Within HSE06@PBE, W2Mo2S3Se5 in P3m1 is found to have a calculated band gap of 1.09 eV. ordered Sn0.3Si0.7 in R3m was studied in HSE06, where its calculated band gap equals 0.67 eV. Fe7Co4Ni3 in P4/mmm (under an applied pressure of 8 GPa) was studied in PBEsol, where its calculated band gap equals 0.00 eV. Within r2SCAN+D3(BJ), Bi3SbTe6 in R3m (-1.5% biaxial strain in (0001), no Poisson relaxation) is found to have a calculated band gap of 0.58 eV. ScGe2SbTe5 in P3m1 was studied in GLLB-SC, where its calculated band gap equals 0.70 eV. Within PBEsol, Pb2ScTaO6 (lead scandium tantalate) in Pmm2 is found to have a calculated band gap of 2.44 eV. Within PBEsol, B6N5As in Cm is found to have a calculated band gap of 0.30 eV. Within vdW-DF-cx, VNbO4 in Cmmm is found to have a calculated band gap of 0.00 eV. AuIn2 in R3m was studied in PBEsol, where its calculated band gap equals 0.00 eV. Experimentally, AuIn2 (Fm-3m) has a band gap of 0 eV (a metal, no gap). Within HSE06@PBE, Ga5AlP6 in P3m1 (ε_biax = +1% in the (0001) plane) is found to have a calculated band gap of 1.96 eV. SbB2N3 in P3m1 was studied in LDA, where its calculated band gap equals 0.00 eV. Within TPSS, Ta3W2Pt5 in P4/mmm (-2.25% biaxial strain in the (001) plane) is found to have a calculated band gap of 0.00 eV. Within revPBE, Zn5S2Se2Te in R3m is found to have a calculated band gap of 0.53 eV. Pb2TiSnO6 in P4/mmm was studied in PBEsol, where its calculated band gap equals 2.10 eV. MgHfTa2O8 in C2 (+1% uniaxial strain along [001], other dimensions held) was studied in PBEsol, where its calculated band gap equals 3.80 eV. Within GW (G0W0@PBE), BaSrTi2O6 (BST50) in Pm is found to have a calculated band gap of 3.74 eV. As measured, Ba0.5Sr0.5TiO3 (alloy, Pm-3m) has an optical gap of 3.2 eV (film, spin-coated at 8000 rpm on Si, annealed at 850 C, Tauc plot from reflectance). Pb4SeSTe2 in P4/mmm ([001]–[110] shear strain: +1.5%) was studied in WC, where its calculated band gap equals 0.00 eV. Within HSE06@PBE, InGa3Al2N6 in Pm (under uniaxial strain of -1% in the [010] direction) is found to have a calculated band gap of 2.64 eV. A sheet of Sn2SSe (+3.2% uniaxial strain in its plane, at right angles to a shortest lattice vector, other dimensions held) was studied in HSE06@PBE, where its calculated band gap equals 1.55 eV. Within PBEsol, KLiTa2O6 in C2 (ε_biax = -1% in the (010) plane) is found to have a calculated band gap of 4.23 eV. KSrCO3F in P-6m2 was studied in GW (G0W0@PBE), where its calculated band gap equals 6.80 eV. As measured, it has an optical gap of 6.36 eV (single crystal, UV transmission cut-off wavelength). Within HSE06@PBE, HfSiO4 (hafnium silicate) in F-43m is found to have a calculated band gap of 6.37 eV. Measurements on HfSiO4 (amorphous) find a band gap of 6.0 eV. Within HSE06@PBE, LiCH3S3 in Pna21 is found to have a calculated band gap of 3.63 eV. Within PBE0@PBE, AlNO4 in P3121 is found to have a calculated band gap of 8.63 eV. MgZnO2 in Ima2 was studied in PBE, where its calculated band gap equals 1.83 eV. Measurements on MgZnO2 (alloy, P63mc) find a band gap of 4.5 eV (film). Within PW91, Cd3In2GeO8 in Cm (ε_biax = +0.75% in the (001) plane) is found to have a calculated band gap of 0.25 eV. Within PBE, K4OI2 in I4/mmm is found to have a calculated band gap of 1.26 eV. Sn8S2Se3Te3 in Pmm2 (+2% biaxial strain in the (010) plane, other dimensions held) was studied in rev-vdW-DF2 (remark: doubtful: the gap is so narrow that the bands may be crossed or inverted), where its calculated band gap equals 0.09 eV. Within HSE06@PBE, Ga2Al2SbAs3 in Fmm2 (at 4 GPa) is found to have a calculated band gap of 1.42 eV. HfTi2W3N6 in P3m1 (-2% biaxial strain in the (0001) plane) was studied in PBEsol, where its calculated band gap equals 0.00 eV. BaHfTi2O7 in Imma (under an applied pressure of 8 GPa) was studied in HSE06, where its calculated band gap equals 4.18 eV. MgSeO4 (magnesium selenate) in Cmcm was studied in AM05, where its calculated band gap equals 2.99 eV.